Computed values

1. calcium vanadium oxide (CaV2O5) (space group Pmmn), Cr atom occupying a vanadium lattice site, 1 out of 8: DFT-r2SCAN (remark: not the ground state) net spin moment of the cell 9 μB, largest spin moment on one atom 1.684 μB
2. Al4Ga4Te3Se5 (space group P3m1), Cl atom occupying a Se lattice site (site 2 of 5), 1 out of 20: rVV10 (remark: doubtful: the moment doesn't fit the electron count, so bands are partly filled on this k-mesh) net spin moment of the cell 0.755 μB, largest spin moment on one atom 0.047 μB
3. Al2Ga4PAs5 (space group R3), Ge atom occupying a P lattice site, 1 out of 4: DFT-PBEsol computed widest gap near the Fermi level 0.740 eV, computed gap between filled and empty levels 0.000 eV
4. Ta-Cu compound TaCu (space group P4/nmm), (101) slab, slab thickness = 10.4 Å: r²SCAN+SOC density of states within about 0.2 eV of the Fermi level 0.774 states/eV per atom
5. ZrCrB (space group P4/nmm), (001) surface, 6.7 Å film: DFT (LDA) work function 3.90 eV
6. SnSc4Se2S (space group Imma): HISS computed band gap 0.00 eV
7. Nb-Ni-Sn compound NbNi2Sn (space group Fm-3m), (110) slab, slab thickness = 10.8 Å: HSE12s computed band gap 0.00 eV; vs expt.: bulk NbNi2Sn (Fm-3m): band gap 0 eV (a metal, no gap)
8. Sc-Ir-Ga compound ScIr2Ga4 (space group R-3m), Sn atom occupying a Ga lattice site (10-fold site), 1 out of 16: rev-vdW-DF2 (remark: doubtful: it includes the strain energy of another functional's geometry) substitution energy 0.96 eV